At the r²SCAN+rVV10 level, rhombohedral BiLiTe2 (space group R-3m, #166) (metal: Li, role: anode) shows a mean discharge potential against lithium with a lower cut-off of 0.05 V of 1.19 V, a gravimetric Li capacity (0.05 V lower cut-off) of 341 mAh/g and a relative volume change upon reaction with lithium down to 0.05 V of 80 %.
At the HSE06 level, chalcopyrite AlCuTe2 shows a theoretical electronic band gap of 2.2 eV. Experiment gives it a band gap of 2.06 eV.
At the r²SCAN+rVV10, without spin-orbit coupling, averaged at 300 K, over all directions level, SrLaAuS3 (space group Cmcm) shows a direction-averaged hole mass of 1.20 m₀.
According to r²SCAN+rVV10, the (102) surface of ZrTiS6 (space group Pm) has an E_surf of 0.3 J/m^2.
At the r²SCAN+rVV10 level, monoclinic W2Y2O7 (space group Cm, #8) shows a crystallographic density Dx of 8.32 g/cm^3, an E_hull (compound itself excluded from the hull) of 171 meV atom⁻¹ and a cohesive energy of the solid of 7.01 eV atom⁻¹.
At the r²SCAN+rVV10 level, monoclinic Sb2OF8 (space group P2/c, #13) shows a crystallographic density Dx of 4.54 g/cm^3, an E_hull (compound itself excluded from the hull) of 60 meV atom⁻¹ and a cohesive energy of the solid of 3.67 eV atom⁻¹.
According to the study of a defect (r²SCAN+rVV10, along one configuration coordinate), a vanadium-on-Bi substitution in guanajuatite (Bi2Se3) has a defect luminescence FWHM at 300 K of 0.27 eV and a defect electron-phonon coupling strength (Huang-Rhys S) of 16.1.
At the r2SCAN level, cubic FeV6Si (space group Pm-3, #200) shows a cell volume per atom of 13 Å³ per atom.
At the r2SCAN level, rhombohedral Ba3As2O6 (space group R-3m, #166) shows a cell volume per atom of 18 Å³ per atom.
At the r2SCAN level, tetragonal Al5NiY (100) (space group P4/mmm, #123) (treated as non-magnetic) shows an E_surf of 1.5 J/m^2.
At the r²SCAN, with HSE06's ε∞ level, cuspidine-type Ga2Gd4O9 shows a static εr of 15.
According to HSE06, rhombohedral perovskite AlLaO3 has a theoretical smallest valence-to-conduction band separation at the same k-point of 5.37 eV and a theoretical band gap in the presence of spin-orbit coupling of 5.31 eV. In the lab, it shows a band gap of 5.6 eV (single crystal, optical measurement).